Simulation summary

formula  symmetry  case  functional  remark  result  experimental value
NbWCN  Pmm2  neutral N vacancy, 32-atom host supercell  DFT (PBE)  -  density of states within about 0.4 eV of the Fermi level 0.261 states/eV per atom  -
HfO2  P42/nmc  (100) surface, 7.2 Å film  MACE-MPA-0 (machine-learned potential)  -  surface energy 0.97 J/m²  -
hcp Mg  P63/mmc  (0001) surface, 20.6 Å film  DFT (PBEsol)  -  work function 3.73 eV  work function 3.84 eV (hcp, (0001) face)
CdZn  P-6m2  (11-20) surface, 10.2 Å thick film  DFT (r2SCAN)  -  density of states within about 0.2 eV of the Fermi level 0.305 states/eV per atom  -
chalcopyrite ZnSnP2  -  (110) surface, 7.9 Å thick film  DFT (LDA)  -  mean distance to the nearest neighbour 2.355 Å; distance between the film's outermost nuclei 6.371 Å; shortest distance between two atoms 2.288 Å  -
Ga2AlP2As  Cm  (010) surface, 7.8 Å film  DFT (r2SCAN)  -  ionization potential 5.61 eV  -
BeZn2S3  P3m1  (11-20) surface, 3.7 Å film  DFT (PBEsol)  -  calculated band gap 3.39 eV  -
ScGaMgO4  R3m  (11-20) surface, 5.0 Å thick film  DFT (PBEsol)  -  ionization potential 5.57 eV  -
rock-salt TlBr  -  neutral Tl self-interstitial, 32-atom supercell, Br-rich conditions  DFT (PBE)  doubtful  defect formation energy 3.38 eV  -
NbAl3  -  (100)-cut slab, ≈8 Å thick, Al → Ga substitution at the outermost Al sites  DFT (PBE)  -  work function 4.13 eV  -
TiW  Cmmm  substitutional Mn impurity at the Ti site, substitution level 1/16  DFT (r2SCAN)  -  density of states within about 0.4 eV of the Fermi level 1.088 states/eV per atom  -
TaMo2SnSe4S4  P3m1  -  DFT (r2SCAN)  doubtful: it includes the strain energy of another functional's geometry  energy of mixing from TaMo2SnS8 and TaMo2SnSe8 in the P-6m2 structure 8.106 meV/atom  -
Ta2O5  Cmmm  (010) surface, 19.3 Å thick film  DFT (PBEsol)  -  calculated band gap 0.96 eV  Ta2O5 (phase not stated): band gap 4.0 eV (n-type)
TaNb3Ru4  Cmmm  -  DFT (PBE)  -  density of states within about 0.2 eV of the Fermi level 0.880 states/eV per atom  -
TiSi  Cmmm  (010) surface, 6.3 Å thick film  DFT (PBE)  -  work function 3.56 eV  -
WMo3Se8  P-6m2  neutral Se vacancy (site 3 of 4), 36-atom cell, from the pure elements  DFT (PBE)  doubtful: it includes the strain energy of another functional's geometry  defect formation energy 2.48 eV  -
Sb4SSeTe4  -  substitutional Sn impurity at the Sb site (site 4 of 4) in a sheet, substitution level 1/8  DFT (PBEsol)  -  lattice constant a 4.133 Å; lattice constant b 7.158 Å; height between the outermost atoms 7.266 Å; mean distance from the doped site to its 6 nearest neighbours 3.041 Å; change in area per atom 0.038 %  -
WMoSi4  Cmmm  (010) surface, 15.6 Å thick film  DFT (PBEsol)  -  work function 4.49 eV  -
WMo  Cmmm  (100) surface, 9.4 Å thick film  DFT (PBEsol)  -  mean distance to the nearest neighbour 2.641 Å; distance between the film's outermost nuclei 7.573 Å; shortest distance between two atoms 2.604 Å  -
Bi-I  -  (0001) surface, 7.8 Å thick film  DFT (PBEsol)  -  surface energy 0.27 J/m²  Bi (phase not stated): mean surface energy 0.55 J/m² (523 K)
rutile RuO2  -  (001) surface, 7.7 Å thick film  DFT (PBE)  -  work function 4.37 eV  RuO2 (P42/mnm): work function 5.1 eV
HfTiSe2Te2  P2/m  -  PBE+D3(BJ)  -  energy of formation -0.98 eV per atom  -
collapsed tetragonal CaFe2As2  I4/mmm  -  SevenNet-0 (machine-learned potential)  -  volume 16.7 Å³ per atom  -
MgCdSSe  P3m1  Al substituting for Mg, 1 in 9  SevenNet-0 (machine-learned potential)  -  substitution energy 0.39 eV  -
C54 TiGe2  Fddd  (010) surface, 6.4 Å film  optB88-vdW  -  density of states within about 0.2 eV of the Fermi level 0.501 states/eV per atom  -
ScGa3O6  P-3m1  neutral Ga self-interstitial, 30-atom cell, μ_i = μ_i(pure element)  SevenNet-0 (machine-learned potential)  -  defect formation energy 3.67 eV  -
W2S3Se  Pm  -  PET-OMat-S (machine-learned potential)  doubtful: it includes the strain energy of another functional's geometry  energy of formation -0.73 eV per atom  -
Al3Ag  Pm-3m  (111) surface, 11.6 Å film  DFT (PBE)  -  density of states within about 0.2 eV of the Fermi level 0.427 states/eV per atom  -
tetragonal CsO2  I4/mmm  substitutional Rb impurity at the Cs site, substitution level 1/8  DFT (PBE)  doubtful  density of states within about 0.4 eV of the Fermi level 1.325 states/eV per atom  -
In2Si2O7  Fd-3m  -  DFT (LDA)  -  calculated band gap 1.61 eV  -
ScTaB2  Pmn21  (110) surface, 8.4 Å thick film  rev-vdW-DF2  doubtful: it includes the strain energy of another functional's geometry  surface energy 2.92 J/m²  -
Ba4F4BrClI2  I4mm  -  SevenNet-l3i5 (machine-learned potential)  -  transverse speed of sound in a polycrystal 1.556 km/s; elastic Debye temperature 168.6 K  -